GFN1-xTB (tight binding) gives rhombohedral graphite (carbon) in R$\bar{3}$m (-1% biaxial strain in the (0001) plane) a minimum optical phonon frequency ω$_{min}$ at the Γ point (imaginary modes negative) of 751.0 cm^-1.
PET-OMat-S (machine-learned potential) gives Hf$_2$TiNb$_2$N$_5$ in R3m a bulk elastic modulus of 262 GPa.
GGA-PBE gives Nb$_3$Mo$_5$N$_8$ in Cm (-0.8% uniaxial strain along [100]) a strain energy per atom of 0.922 meV/atom and a uniaxial normal stress (compression negative) of -3.179 GPa.
GGA-PBEsol gives LaScPb in I4/mmm a bulk elastic modulus of 57 GPa.
GGA-PBEsol predicts that Sc$_7$AlN$_8$ in R$\bar{3}$m (remark: doubtful: it includes the strain energy of another functional's geometry) has a ΔE$_f$ of -2.25 eV per atom.
GGA-PBEsol predicts that NbO (niobium(II) oxide) in Pm$\bar{3}$m (-1% biaxial strain in the (001) plane) has a N(E) within ~0.2 eV of E$_F$ of 0.369 states/eV per atom, a strain energy per atom of 4.970 meV/atom and a mean in-plane stress σ$_∥$ (positive = tensile) of -6.793 GPa.
r²SCAN predicts that SrTi2HfO6 in R32 has a N(E) within ~0.2 eV of E$_F$ of 0.299 states/eV per atom, a spin polarization near the Fermi level of 83.09 % and a largest local spin magnetic moment μ$_{spin}$ of 0.585 μB.
PW91 gives NiAl7 in Cmmm (-3% uniaxial strain along [100]) a N(E) within ~0.2 eV of E$_F$ of 0.399 states/eV per atom.
GGA-PBEsol predicts that ScAlO$_3$ (scandium orthoaluminate) in R$\bar{3}$c (remark: without LO-TO splitting) has a highest Γ-point phonon frequency of 753 cm^-1.
GGA-PBEsol predicts that L12-ordered Fe$_3$Au has a volume of 12.7 Å³/atom.
GGA-PBEsol gives beta-trisilicon tetranitride a volume of 10.5 Å³/atom. Measurements on it find a volume of 10.39 Å³/atom (150 K, diffraction).
GGA-PBEsol gives Pt$_2$Ni$_2$GeSi$_3$ in Pm (+1.5% uniaxial strain along [010]) a distance from Ge to its farthest first-shell neighbor of 2.835 Å and an average lateral strain of -0.555 %.
r²SCAN predicts that TaMo$_3$N$_4$ in R$\bar{3}$m (at 1.5 GPa) has a length of lattice vector a of 3.068 Å, a lattice parameter c of 30.10 Å, a theoretical density of 10.65 g cm⁻³, a mean nearest-neighbour distance of 2.160 Å and an average of the 6 shortest interatomic distances from the Mo site of 2.182 Å.
r²SCAN predicts that Rb$_5$CuSe$_3$ in P$\bar{6}$2m (+2% biaxial strain in the (11-20) plane) (remark: doubtful) has a m$_h$* (harmonic average over directions) of 3.056 m_0.
GGA-PBE predicts that a nanosheet of GeSb$_2$Se$_2$Te$_2$ (remark: doubtful) has an ionisation energy of 4.60 eV.
GFN1-xTB (tight binding) gives wurtzite BeTe in P63mc an energy difference ΔE with respect to the zincblende phase of 5.81 meV/atom.